## LiIBr2 in P63/mmc
PET-MAD-S 1.6+D3(BJ) (machine-learned potential) results
atomic volume: 30 Å³/atom

## trigonal CsF6HgLi in P-31c, No. 163
PET-MAD-S 1.6 (machine-learned potential) results
atomic volume: 19 Å³/atom

## Li3YAs2 in P-3m1
SevenNet-l3i5 (machine-learned potential) results
atomic volume: 18 Å³/atom

## HgZnSSe in P63mc
MACE-MPA-0 (machine-learned potential) results
atomic volume: 25 Å³/atom

## monoclinic C5Nb6
SevenNet-l3i5 (machine-learned potential) results
atomic volume: 12 Å³/atom
measured: volume 12.00 Å³/atom (diffraction)

## tetragonal Co2GaNb2Sb in I-42d, No. 122
MACE-MPA-0 (machine-learned potential) results
atomic volume: 17 Å³/atom

## YGaF6 in Fm-3m
r²SCAN results
atomic volume: 17 Å³/atom

## rhombohedral Mg2O6TiZr in R3, No. 146, ε_biax = -2.4% in the (11-20) plane
r²SCAN results
atomic volume: 10 Å³/atom

## orthorhombic Li2ScTe4Y in Cmmm, No. 65
r²SCAN results
atomic volume: 27 Å³/atom

## rhombohedral Al2O6SrZr in R32, No. 155
GGA-PBEsol results
atomic volume: 10 Å³/atom

## β-O2Pb in P4_2/mnm, No. 136, ε_biax = +3% in the (001) plane
WC results
atomic volume: 15 Å³/atom
measured: unstrained O2Pb (P42/mnm): volume 13.88 Å³/atom (diffraction)

## monoclinic Bi4SSeTe4 in P2/m, No. 10, -2.25% [010] uniaxial strain
HSE06+D3 results
atomic volume: 32 Å³/atom